Simulation summary

VO2 [P4/mnc] | r²SCAN+U | cell volume per atom 11 A^3/atom [experiment: VO2 (P21/c): volume = 9.84 Å³/atom (diffraction)]
CsW₄O₁₂ [Im-3m] | r2SCAN meta-GGA | net spin moment 0.0 Bohr magnetons per atom